Calculated properties

## trigonal Ca3 S1 Se2 in #164
r2SCAN+rVV10 and r2SCAN results
dimensionless Fröhlich coupling strength for electrons: 1.40
binding energy of the electron polaron: 52 meV
m*_pol (electron): 0.54 m0
Frohlich coupling strength for holes: 1.65
hole polaron stabilization energy: 62 meV
polaron mass for holes: 0.91 m0

## orthorhombic Ba1 Ni2 P4 in #71, p-type carriers
r2SCAN+SOC results
remark: The undoped crystal's own electrons and holes change the coefficient by 10 μV/K or more up to 10²¹ per cm³ at 300 K, up to 10²¹ at 600 K and up to 10²¹ at 900 K, and the second set's often at heavier doping and lower temperature too. Those values hang on the overlap, and on giving electrons and holes the same relaxation time. r2SCAN can close a real gap. HSE06 gives these bands no gap
Seebeck coefficient α for a doping density of 1e+18/cm³ at 600 K: 12 μV/K
Seebeck coefficient α for a doping density of 1e+19/cm³ at 600 K: 12 μV/K
Seebeck coefficient α for a doping density of 1e+20/cm³ at 600 K: 12 μV/K
Seebeck coefficient α for a doping density of 1e+21/cm³ at 600 K: 13 μV/K

## sillenite-type Bi12SiO20
r2SCAN meta-GGA results
electronic contribution to the dielectric constant: 5.65
ε0 − ε∞: 36.1
real part of the refractive index: 2.38
refractive index anisotropy (Δn): 0.000
normal-incidence reflectance below the band gap: 0.166
electronic polarizability volume: 75.8 Å³ per formula unit
expt.: electronic permittivity = 5.7 (long-wavelength limit of the refractive index squared), refractive index = 2.6 (at 515 nm)

## Cu2Al2TeS3 in C2
r2SCAN meta-GGA results
Cu phonon band center: 113 cm-1
Al phonon band center: 312 cm-1
Te phonon band center: 127 cm-1
S phonon band center: 269 cm-1

## Ba3Cr2MoO9 in P63/mmc, at 600 K
r2SCAN+U results
50% quantile of the κL-weighted phonon frequency distribution for a 100 nm grain size: 73 cm-1
90% quantile of the κL-weighted phonon frequency distribution for a 100 nm grain size: 280 cm-1

## cubic ZrW2O8 in #198
r2SCAN meta-GGA results
maximum longitudinal piezoelectric stress coefficient: 0.20 C/m2
maximum longitudinal piezoelectric strain coefficient: 3.7 pC/N
maximum shear piezoelectric charge constant: 6.3 pC/N
magnitude of dh: 0.0 pC/N
maximum longitudinal piezoelectric voltage coefficient g33*: 35.7 mV m/N
maximum thickness-mode electromechanical coupling coefficient k_t²: 0.3 %

## rhombohedral O6 Sc1 Y3 in #148, at a temperature of 600 K
r2SCAN meta-GGA results
lattice thermal conductivity (κl) along [100]: 6.2 W m-1 K-1
phonon thermal conductivity along b: 6.2 W m-1 K-1
c-axis phonon thermal conductivity kph: 5.5 W m-1 K-1

## monoclinic Cu1 H1 O5 Se1 Tl1 in #11
r2SCAN meta-GGA results
closest H–O contact distance: 0.97 Å
closest Se–O contact distance: 1.63 Å
closest Cu–O contact distance: 1.91 Å
closest Tl–O contact distance: 2.65 Å

## CsNp(PO4)2 in P-3, at 300 K
r2SCAN meta-GGA results
median free path of the heat carriers: 9.3 nm
median vg of heat-carrying phonons: 1.7 km/s
median lifetime of heat-carrying phonons: 5.4 ps

## Ca2AlTaO6 in P21/c
HSE06 hybrid DFT results
electronic contribution to the dielectric constant: 3.81
real part of the refractive index: 1.95
refractive index anisotropy (Δn): 0.012
normal-incidence reflectance below the band gap: 0.104
electronic polarizability volume: 12.8 Å³ per formula unit

## tetragonal Ni1 O6 Rh1 Sr2 in #87, at a temperature of 300 K
r2SCAN+U results
median free path of the heat carriers: 2.8 nm
median vg of heat-carrying phonons: 2.4 km/s
median lifetime of heat-carrying phonons: 1.5 ps

## triclinic C4H14CaN2O7 in #2, electrons as charge carriers
HSE06+SOC results
Seebeck coefficient α for a doping density of 1e+18/cm³ at 900 K: -730 μV/K
Seebeck coefficient α for a doping density of 1e+19/cm³ at 900 K: -532 μV/K
Seebeck coefficient α for a doping density of 1e+20/cm³ at 900 K: -333 μV/K
Seebeck coefficient α for a doping density of 1e+21/cm³ at 900 K: -125 μV/K

## orthorhombic Ag1 As1 Ca1 O4 in #63
r2SCAN meta-GGA results
specific heat capacity at constant volume cV (T = 298 K): 0.475 kJ/(kg K)

## calcium ferrite-type SrSc2O4, p-type carriers
r2SCAN+SOC results
Seebeck coefficient α for a doping density of 1e+18/cm³ at 300 K: 675 μV/K
Seebeck coefficient α for a doping density of 1e+19/cm³ at 300 K: 477 μV/K
Seebeck coefficient α for a doping density of 1e+20/cm³ at 300 K: 283 μV/K
Seebeck coefficient α for a doping density of 1e+21/cm³ at 300 K: 110 μV/K

## cubic Al3 Cl1 K4 O12 Si3 in #218
r2SCAN meta-GGA results
remark: signs depend on the cell's orientation
purely electronic Pockels coefficient r41: 0.01 pm/V

## Sr2InOsO6 in P21/c
r2SCAN meta-GGA results
vibrational Helmholtz free energy at 50 K: 57 meV per atom
vibrational Helmholtz free energy at 100 K: 55 meV per atom
vibrational Helmholtz free energy at 200 K: 43 meV per atom
vibrational Helmholtz free energy at 298 K: 23 meV per atom
vibrational Helmholtz free energy at 600 K: -76 meV per atom
vibrational Helmholtz free energy at 1000 K: -264 meV per atom

## C15 HfNi2
r2SCAN meta-GGA results
one-dimensional r.m.s. amplitude of vibration of hafnium atoms at 298 K: 0.118 Å
one-dimensional r.m.s. amplitude of vibration of nickel atoms at 298 K: 0.075 Å

## MoO2Te in P-1, at 300 K
r2SCAN+U results
remark: metallic, and in good metals electrons carry most of the heat; the lattice part leaves out scattering by electrons, so may be too high
single-grain lattice thermal conductivity κl (a axis, 100 nm grain): 6.2 W m-1 K-1
b-axis lattice thermal conductivity of a single 100 nm grain: 6.3 W m-1 K-1
c-axis κph within one 100 nm crystallite: 4.4 W m-1 K-1

## ZrSiO4 in I41/amd
r2SCAN meta-GGA results
strongest IR peak position: 868 cm-1
intensity of the strongest IR band: 2536 km/mol
combined IR intensity of all vibrational modes: 6304 km/mol
highest longitudinal-optic (LO) polar mode frequency: 1100 cm-1

## tetragonal Cu2 Fe1 Se4 Si1 in #121
r2SCAN meta-GGA results
mean onsite force constant of the copper atoms: 70 N/m
mean onsite force constant of the iron atoms: 107 N/m
mean onsite force constant of the silicon atoms: 215 N/m
mean onsite force constant of the selenium atoms: 148 N/m

## FeGe4P4 in P1
r2SCAN meta-GGA results
remark: signs depend on the cell's orientation
d21: -0.3 pC/N
d22: 1.1 pC/N
d23: 0.2 pC/N
d24: -0.1 pC/N
d25: 0.6 pC/N
d26: 0.7 pC/N

## SrAg(SeO3)2 in C2/c
r2SCAN meta-GGA results
Ag phonon band center: 141 cm-1
Sr phonon band center: 122 cm-1
Se phonon band center: 246 cm-1
O phonon band center: 410 cm-1

## monoclinic Au2 Ca1 O16 S4 in #12, electrons as charge carriers
HSE06+SOC results
remark: The electrons are so heavy that they may hop rather than move in bands, which the calculation assumes
Seebeck coefficient α for a doping density of 1e+18/cm³ at 300 K: -748 μV/K
Seebeck coefficient α for a doping density of 1e+19/cm³ at 300 K: -550 μV/K
Seebeck coefficient α for a doping density of 1e+20/cm³ at 300 K: -350 μV/K
Seebeck coefficient α for a doping density of 1e+21/cm³ at 300 K: -142 μV/K

## monoclinic Ba(BrO3)2·H2O in #15
r2SCAN meta-GGA results
Ba phonon band center: 91 cm-1
H phonon band center: 1667 cm-1
Br phonon band center: 255 cm-1
O phonon band center: 385 cm-1